When intermetallic CrMn2Rh9 (P4/mmm, no. 123) is calculated with r2SCAN, the elastic stiffness constant C11 is 340 GPa, the elastic stiffness constant C12 is 170 GPa, the elastic stiffness constant C13 is 167 GPa, the elastic stiffness constant C33 is 337 GPa, the elastic stiffness constant C44 is 163 GPa and the elastic stiffness constant C66 is 172 GPa. We ran r2SCAN+rVV10 on LiUBr6 (lithium uranium bromide) (C2/c, no. 15) and found that its conduction-band mass along the layers is 18 m₀, its electron DOS effective mass is 22 m₀, its effective conduction band density of states (300 K) is 2.5e+21 per cm³, its energy offset of the next same-spin conduction band is 0.00 eV, its m_dh* is 29 m₀ and its VB effective density of states at room temperature is 3.9e+21 per cm³. We ran r2SCAN+rVV10 on Na2B2O4(OH)4·6H2O (P-1, no. 2) and found that its V/N is 8.2 Å³/atom. Experimentally, it has a volume of 8.69 Å³/atom (diffraction). When AlV2Te4 (Fd-3m) is calculated with r2SCAN+rVV10, the bandgap calculated with spin–orbit coupling (SOC) is 0.00 eV. When SrRhGeSi2 (I4mm) is calculated with r2SCAN, the Si 3p PDOS per atom integrated over occupied states is 2.7 and the E_F-referenced center of mass of the occupied Si 3p partial DOS is -3.46 eV. We ran r2SCAN on Na2PdP (Cmcm) and found that its unscreened Drude plasma energy is 2.68 eV, its minimum unscreened ħω_p over polarizations is 1.19 eV, its ħω of the lowest plasmon is 1.33 eV, its spectral width of the transmission window above the plasmon is 0.00 eV, its solar absorptance at zero transmittance is 67 % and its fraction of daylight transmitted by a 10-nm-thick film is 65 %. We ran r2SCAN on C1 Hf1 N1 Zr1 (R3m, no. 160) and found that its G is 189 GPa, its E is 455 GPa, its Poisson's coefficient ν is 0.20, its ρ is 9.97 g cm⁻³, its bulk modulus (K) is 255 GPa and its universal anisotropy factor A_U is 0.03. When Mn2S3 (manganese sulfide) (P-31c, no. 163) is calculated with r2SCAN, the Mn–S nearest-neighbor distance is 2.39 Å. We ran r2SCAN+U on Ni1 O6 Pb1 Se2 (Cmc21, no. 36) and found that its V/N is 14.5 Å³/atom. In experiments on it, the volume is 14.40 Å³/atom (293 K, diffraction). We ran r2SCAN on Zr4C3N (R-3m) and found that its avg. Bader charge (Zr) is 2.02 e, its avg. Bader charge (C) is -2.07 e and its avg. Bader charge (N) is -1.88 e. We ran r2SCAN on Y3Co2In (P4/mmm) and found that its elastic stiffness constant C11 is 128 GPa, its elastic stiffness constant C12 is 28.6 GPa, its elastic stiffness constant C13 is 48.6 GPa, its elastic stiffness constant C33 is 117 GPa, its elastic stiffness constant C44 is 48.7 GPa and its elastic stiffness constant C66 is 45.7 GPa. When Sc4Mn2Zn3C3 (C2/c) is calculated with r2SCAN, the EFG tensor eigenvalue V_zz for Mn is 2.01 ×10²¹ V/m², the EFG asymmetry (Mn) is 0.82, the unsigned quadrupole coupling constant (QCC) of Mn is 16.0 MHz and the highest-frequency Mn NQR line is 4.37 MHz.